MnPd4 in I4/m; r²SCAN, for the best-conducting or the mean polarisation; energy of the first plasmon for the polarisation of highest conductivity or averaged over polarisations: 7.92 eV
calcite-type gallium borate in R-3c; hybrid DFT (HSE06); calculated smallest direct band-gap energy Eg,dir: 6.21 eV
NaN3 in C2/m; DFT (r2SCAN); net spin moment: 0.00 Bohr magnetons per atom
Nb8V2Tc4O7 in P4/mmm; DFT (r2SCAN); largest atom-resolved magnetic moment: 0.76 μB; magnetic polarization J: 0.00 T; magnitude of the spin polarisation of the Fermi-level density of states: 0.00 %; ferromagnetic stabilization energy relative to the lowest competing magnetic order: -62 meV per magnetic atom
RaCu2O4 in Cmmm; r²SCAN+U; relative weight of four-phonon processes in the scattering of heat-conducting phonons at 300 K (r2SCAN+U Boltzmann transport): 11.6 %
germanium monosulfide (GeS) in Cmcm; r²SCAN+D4 with independent particles and HSE06's gap; spread of the absorption onset energy E_onset between polarisations: 1.47 eV; photovoltaic efficiency limit for an absorber thickness of 500 nm: 23.4 %; independent-particle electronic dielectric constant: 8.00; optical absorption coefficient α at 589 nm: 18.07 per μm [lab value: GeS (Pnma): electronic permittivity = 14.8 (along c)]
orthopyroxene zinc metasilicate; DFT (r2SCAN); mass density: 4.24 g/cm^3; energy relative to competing phases: 29 meV per atom; cohesive energy (E_coh): 5.39 eV/atom [lab value: ZnSiO3 (ilmenite, R-3): density = 5.253 g/cm³ (X-ray density, powder X-ray diffraction)]
potassium triselenide (K2Se3) in Immm; an independent-particle absorption spectrum (r²SCAN+rVV10, shifted to HSE06's gap) (remark: 0.86 eV above the gap); photon energy at which the absorption coefficient reaches 1 μm⁻¹: 2.28 eV
GaTaN2 in R3m; hybrid DFT (HSE06); formation enthalpy: -0.59 eV/atom
ThBeB3 in P4/mbm; DFT (PBEsol); cell volume per atom: 11.7 Å³/atom
scandium aluminate perovskite; DFT (r2SCAN); electronic contribution to the dielectric constant from r2SCAN: 4.11
Hg4BeSe5 in I-4; hybrid DFT (HSE06); calculated electronic band gap: 0.61 eV
orthorhombic tin tungstate; Boltzmann equation in r²SCAN; off-diagonal share of the lattice thermal conductivity at 300 K from r2SCAN Boltzmann transport: 34.14 %; highest-to-lowest directional ratio of lattice thermal conductivity κl at 300 K obtained by solving the BTE with r2SCAN force constants: 1.19; lowest directional κL at 300 K (r2SCAN, phonon BTE): 1.52 W/(m·K); mean ratio of phonon line width to phonon frequency at 300 K (DFT-BTE, r2SCAN): 6.88 %; average lattice thermal conductivity at 300 K (r2SCAN): 1.7 W/(m·K)
CsRbGa2TaO5(AsO4) in Pm; DFT (r2SCAN); cell volume per atom: 16.1 Å³/atom
KCa3GaAl2Ge3O14 in Cm; r²SCAN+rVV10; formation enthalpy: -2.65 eV/atom
NaUF4 in P3; r²SCAN+U; B0: 66 GPa
ZrNiGe in Pnma; DFT (r2SCAN); net spin moment: 0.00 Bohr magnetons per atom
Co4Sb9As3 in R3, (02-21) surface, no spin; r²SCAN+rVV10; E_surf: 1.13 J/m²
KNa8V3O3S9 in Cc, temperature: 300; Boltzmann equation in r²SCAN; mean ratio of phonon line width to phonon frequency at 300 K (DFT-BTE, r2SCAN): 8.75 %
LiPtGa in P-3m1, spin-orbit: if heavy; the Boltzmann equation for a metal (r²SCAN, scaled by Ziman's formula, with PBEsol's spin-orbit correction); Ziman resistivity ρe-ph at T = 77 K (r²SCAN plus SOC correction, if any): 2.36 μΩ cm
Zr2NbCdB4 in P-6m2, spin-orbit: if heavy; phonons alone in r²SCAN, at 300 K; electron-phonon resistivity ρe-ph at T = 300 K: 16.89 μΩ cm; r2SCAN electron mean free path at 300 K, including any spin-orbit correction: 9.9 nm
ZnSiAs2 in P-4m2; r²SCAN+rVV10; mass density: 4.76 g/cm^3; energy relative to competing phases: 45 meV per atom; cohesive energy (E_coh): 3.38 eV/atom [lab value: ZnSiAs2 (chalcopyrite, I-42d): density = 4.7 g/cm³]
BiMgSbO6 in P42nm, carriers: electrons; a model fitted to full electron-phonon transport (PBEsol, on bands fitted to HSE06's); highest direction-averaged electron power factor (PF), modelled by a fit to full matrix elements: 5.0 μW/(cm K²)
HfPd2Au3 in C2/m; DFT (r2SCAN); net spin moment: 0.00 Bohr magnetons per atom